Computed values

Formula	Space group	Theory	Remark	Formation energy [eV/atom]	observed
GeGa2Te4	R-3m	PBEsol	-	-0.06	-
RbK5Br6	C2/m	MACE-MPA-0+D3(BJ) (machine-learned potential)	-	-2.02	-
Hf4AlN3	P63/mmc	vdW-DF-cx	doubtful: it includes the strain energy of another functional's geometry	-1.62	-
Ag7Cu5Sn3Sb	Pmm2	PBE	-	0.05	-
hexagonal germanium dioxide	-	PBEsol	-	-1.54	formation enthalpy = -557.82 kJ/mol, or -1.9271 eV/atom (hexagonal, 298 K)
NaAg2PS4	P-42_1m	PBE+D4	-	-0.47	-
In6GaAlP8	Pm	PET-OMAD-S (machine-learned potential)	-	-0.25	-
Hg2Mg5S6Te	R3m	PBEsol	-	-0.95	-
Fe3CoPt4Ag4	Pmm2	PBE	-	0.08	-
CaPbF4	R-3m	PET-MAD-S 1.6 (machine-learned potential)	-	-3.41	-
InSc3N4	P-6m2	PBE	-	-1.27	-
SnCSi2O8	Imm2	MACE-MPA-0 (machine-learned potential)	-	-1.84	-
RuPd2NiSi4	Pm	PET-OMat-S (machine-learned potential)	-	-0.54	-
SnMgO2	P4mm	PBEsol+D3(BJ)	doubtful: it includes the strain energy of another functional's geometry	-1.81	-
Sc3AuN	Pm-3m	PBE	doubtful: it includes the strain energy of another functional's geometry	-1.14	-
NaCoInF6	P321	PBE+U	-	-2.72	-
ZrTa2C3	C2/c	vdW-DF-cx	-	-0.87	-
ordered InP0.25As0.5Sb0.25	Amm2	PBE	-	-0.18	-
Ru4GeV	P-6	PBE	-	0.03	-
ordered Hg0.25Zn0.75S0.5Se0.5	P3m1	PBE+D4	-	-0.63	-
ditungsten carbide (W2C)	Pnnm	PET-OMAD-S (machine-learned potential)	-	-0.08	W2C (phase not stated): formation enthalpy = -6.3 kcal/mol (298 K, combustion calorimetry)
ordered GeSe0.5Te0.5	P4/mmm	LDA	doubtful: it includes the strain energy of another functional's geometry	-0.11	-
TlAlP2	R3m	MACE-MPA-0 (machine-learned potential)	-	-0.17	-
CoAl2	Cmmm	LDA	-	-0.38	-
ordered PbHf0.5Ti0.5O3	P4mm	PBEsol	-	-2.52	-
PtCuAl4	P4/mmm	WC	doubtful: it includes the strain energy of another functional's geometry	-0.34	-
PtNi	P-3m1	PBE	doubtful: it includes the strain energy of another functional's geometry	0.06	PtNi (P4/mmm): formation enthalpy = -19 kJ/mol (298 K, calorimetry)
half-Heusler ZrCoSb	-	WC	-	-0.84	-
AuSbTe2	P3m1	PBEsol	-	0.15	-
niobium diphosphide (NbP2)	C2/m	PBEsol	-	-0.81	-
ordered TaW0.5Mo0.5Se4	P3m1	PBE+D3(BJ)	-	-0.70	-
TaW2	I4/mmm	PBE	-	-0.11	-